titanium tantalum cobalt silicide TiTaCo$_2$Si$_2$ [Pmn2$_1$], uniaxial strain ε = +0.5% along [001]
functional: PBEsol
volume: 13 Å³ per atom

Li3SbNi2O6 [C2/m], C2/m order with 56% unlike pairs
functional: PBE
volume: 10 Å³ per atom

Ga2AlAs3 [Imm2], +0.8% uniaxial strain along [010]
functional: PBEsol+D3(BJ)
volume: 22 Å³ per atom

scandium tantalum oxide ScTaO$_4$ [Pc]
functional: SevenNet-0 (machine-learned potential)
volume: 11 Å³ per atom

MoNi3Ge2Si2 [Pm]
functional: PET-OMat-S (machine-learned potential)
volume: 14 Å³ per atom

AlB$_4$N$_3$As$_2$ [Cm]
functional: PET-OMAD-S+D3(BJ) (machine-learned potential)
volume: 12 Å³ per atom

Hf2VTaSi4 [Pmmm]
functional: PET-OMAD-S (machine-learned potential)
volume: 16 Å³ per atom

cubic LaAlO3 [Pm-3m], at 3 GPa
functional: LDA
volume: 10 Å³ per atom
expt.: LaAlO3 (Pm-3m) at ambient pressure: volume 11.08 Å³/atom (diffraction)

HfTaN2 [P-3m1]
functional: r²SCAN
volume: 11 Å³ per atom

HgSiN$_2$ [P$\bar{6}$m2]
functional: LDA
volume: 14 Å³ per atom

fcc Ca [Fm$\bar{3}$m]
functional: r²SCAN+rVV10
volume: 43 Å³ per atom
expt.: volume 43.34 Å³/atom (diffraction)

O3-NaScO$_2$, (0001) in-plane biaxial strain of +4.5%
functional: rSCAN
volume: 12 Å³ per atom
expt.: unstrained NaScO2 (R-3m): volume 11.77 Å³/atom (diffraction)

PbSnO3 [Amm2]
functional: r²SCAN
volume: 14 Å³ per atom
expt.: PbSnO3 (Fd-3m): volume 15.39 Å³/atom (diffraction)

cadmium fluoride CdF$_2$ [P4$_2$/mnm]
functional: PET-MAD-S 1.6 (machine-learned potential)
volume: 15 Å³ per atom
expt.: CdF2 (Fm-3m): volume 13.03 Å³/atom (diffraction)

Pb$_5$STe$_4$ [I4/mmm], (001) in-plane biaxial strain of -1.5%
functional: GFN1-xTB (tight binding)
volume: 28 Å³ per atom

indium gallium arsenide InGaAs$_2$ [P3m1], (0001) in-plane biaxial strain of +0.8%
functional: GFN1-xTB (tight binding)
volume: 25 Å³ per atom

La$_3$AgSiS$_7$ [P6$_3$], (0001) in-plane biaxial strain of -1.5%
functional: SevenNet-l3i5 (machine-learned potential)
volume: 23 Å³ per atom
expt.: unstrained La3AgSiS7 (P63): volume 22.67 Å³/atom (293 K, diffraction)

GeSiO$_4$ [Pc], uniaxial strain ε = +1.5% along [010]
functional: CHGNet 0.3.0+D3(BJ) (machine-learned potential)
volume: 15 Å³ per atom

cubic perovskite BaCrO$_3$ [Pm$\bar{3}$m]
functional: r²SCAN
remark: not the ground state
volume: 12 Å³ per atom

CdI2-type SnSe$_2$
functional: LDA
volume: 25 Å³ per atom
expt.: volume 25.74 Å³/atom (diffraction)

Ga$_5$As$_3$Sb$_2$ [R3m], (11$\bar{2}$0) in-plane biaxial strain of +1.2%
functional: PET-OMat-S (machine-learned potential)
volume: 27 Å³ per atom

alpha-cristobalite SiO$_2$ [P4$_1$2$_1$2]
functional: PBE
volume: 16 Å³ per atom
expt.: volume 14.40 Å³/atom (338 K, diffraction)

SnSi$_6$C$_7$ [R3m], (11$\bar{2}$0) in-plane biaxial strain of -2%
functional: MACE-MPA-0 (machine-learned potential)
volume: 11 Å³ per atom

lithium tantalum oxide LiTaO$_3$ [R$\bar{3}$c], uniaxial strain ε = -0.75% along [1$\bar{1}$00]
functional: SevenNet-l3i5 (machine-learned potential)
volume: 11 Å³ per atom
expt.: unstrained LiTaO3 (R3c): volume 10.57 Å³/atom (293 K, diffraction)

titanium niobium germanide TiNbGe$_2$ [R$\bar{3}$m]
functional: PBEsol
volume: 17 Å³ per atom

IrNi$_2$CuAl$_2$ intermetallic [P$\bar{4}$m2]
functional: MACE-MPA-0 (machine-learned potential)
volume: 15 Å³ per atom

Ta$_2$NbWMo$_2$ intermetallic [Cmm2], (100) in-plane biaxial strain of -1%
functional: SevenNet-l3i5 (machine-learned potential)
volume: 17 Å³ per atom

Ge$_3$Si [P3m1], (0001) in-plane biaxial strain of +0.75%
functional: GFN1-xTB (tight binding)
volume: 24 Å³ per atom

lithium iron cobalt phosphide Li$_2$FeCoP$_2$ [P$\bar{4}$m2], (001) in-plane biaxial strain of -1%
functional: PBE
volume: 13 Å³ per atom

hafnium tantalum silicide HfTaSi$_4$ [F222]
functional: PET-OMat-S (machine-learned potential)
volume: 15 Å³ per atom

titanium tin selenide TiSn$_3$Se$_8$ [P2/m], (100) in-plane biaxial strain of +0.75%
functional: PBE+D3(BJ)
volume: 24 Å³ per atom

In4P3As [Amm2]
functional: MACE-MPA-0 (machine-learned potential)
volume: 27 Å³ per atom